Formula, Symmetry, Case, Method, Result, lab value
B11 AgTi, No. 129, +1.6% uniaxial deformation along [110], PBEsol, V/N 16.7 Å³ per atom, unstrained AgTi (P4/mmm): volume 17.17 Å³/atom (diffraction)
BiYO4, No. 141, -, HSE06, theoretical minimum direct energy gap 2.492 eV, -
HgSr2AsSb, No. 36, "+1% (001) biaxial strain, out-of-plane dimension fixed", evGW0@r2SCAN, theoretical band gap Eg 0.30 eV, -
Nb3TeI7, P3m1, -, RS-DDH, theoretical band gap Eg 1.06 eV, -